CsInBr2(001) surface [C2/c, monoclinic], 6.7 Å thick layer by r²SCAN (remark: doubtful: it includes the strain energy of another functional's geometry) => surface energy γ 0.06 J/m^2
TiNbMnRu [P4mm], (110) surface, 6.4 Å film by r²SCAN (remark: doubtful) => net magnetic moment μ 0.39 μ_B/atom
CdZn4S2Te3(11-20) surface [R3m, rhombohedral], 8.3 Å thick layer by MS1 => computed direct gap Eg,dir 2.006 eV
Mg3Ir2RhSn3 [P-62m, hexagonal], neutral Mg_{Sn} defect, 27-site supercell, all Δμ = 0 relative to the elemental phases by HSE (remark: doubtful: it includes the strain energy of another functional's geometry) => energy of formation 0.28 eV
MgBi2O4 [C2/m, monoclinic], As_{O} defect (next to 1 Bi and 2 Mg), substituted fraction x = 1/16 by PBEsol+SOC => total spin magnetic moment of the cell 0.987 μ_B, highest spin moment of any atom 0.293 μ_B, magnitude of the largest atomic orbital magnetic moment 0.002 μ_B
SiGe [P-6m2], (0001) surface, 6.4 Å film, hydrogen-capped by GGA-PBEsol => computed direct gap Eg,dir 1.162 eV
Ti4V2C3N3 [P3m1, trigonal] by TM (remark: doubtful: it includes the strain energy of another functional's geometry) => formation energy -1.25 eV atom⁻¹
Sc5SnBi4 [I4/m], As substituting for Bi, 1 in 12 by HSE => energy of substitution -1.19 eV
V2In(110) surface [I4/mmm, tetragonal], 6.7 Å thick layer by HSE => density of states N(E) averaged over approximately EF ± 0.2 eV 0.490 states/eV per atom
BiAsS3(010) surface [Pnma, orthorhombic], 7.5 Å thick layer by r²SCAN => ionization energy 5.45 eV
NiAs-type CoSb, Ga_{Sb} defect, substituted fraction x = 1/16 by GGA-PBEsol => energy of substitution 0.33 eV
Al8AsSb7 [P3m1], P substituting for Sb (site 2 of 7), 1 in 21 by r²SCAN => unit cell dimension a 4.290 Å, unit-cell parameter c 28.29 Å, doped-site bond distance d_avg, averaged over the 4 nearest neighbours 2.430 Å, per-atom volume change ΔV/V0 -1.509 %
ZnWO4 [P2/c] by HSE => unit cell dimension a 4.696 Å, unit cell dimension b 5.748 Å, unit-cell parameter c 4.910 Å [experimental value: a = 4.684, b = 5.71, c = 4.922 Å (monoclinic wolframite, powder, diffraction, on the paper's own axes)]
Sr2SiGeF2 [Cm, monoclinic] by DFT-LDA => hole effective mass mh* harmonically averaged over directions 0.997 m₀
La2AgCu3As4 [C222] by HSE => density of states N(E) averaged over approximately EF ± 0.4 eV 0.132 states/eV per atom
Ba2InGa3Ge4 [P-4m2], Cd substituting for In, 1 in 4 by SOGGA => density of states N(E) averaged over approximately EF ± 0.4 eV 0.355 states/eV per atom
Zr5P2S4 [R-3m, rhombohedral], Se_{P} defect, substituted fraction x = 1/6 by HSE06+D3(BJ) => density of states N(E) averaged over approximately EF ± 0.4 eV 0.281 states/eV per atom
Cs4H3Br [Pmmm] by PET-MAD-S 1.6 (machine-learned potential) => compression modulus 10 GPa
Pt3TeS4Se [R3] by rVV10 => lowest optical-branch frequency at the BZ center (negative for an imaginary mode) 98.57 cm⁻¹
MgCu3Zn9 [P-1, triclinic], neutral Mg_{Zn} defect (14-fold site), 26-atom supercell by HSEsol => density of states N(E) averaged over approximately EF ± 0.4 eV 0.238 states/eV per atom
In8Te3Se3S2 [Pm, monoclinic], Ga_{In} defect (site 7 of 8), substituted fraction x = 1/16 by rVV10 => computed energy gap between occupied and unoccupied states 0.016 eV
Mo2AlC(11-20) surface [R3m, rhombohedral], 7.5 Å thick layer by r²SCAN => surface energy γ 2.53 J/m^2
Sc2SbAsSTe5, nanosheet by HSE (remark: doubtful) => ionization energy 5.29 eV
CoPt2Ni3(10-10) surface [P-3m1, trigonal], 9.1 Å thick layer by GGA-PBEsol => density of states N(E) averaged over approximately EF ± 0.2 eV 1.401 states/eV per atom, spin polarisation of the electronic states near the Fermi level -67.53 %, highest spin moment of any atom 2.027 μ_B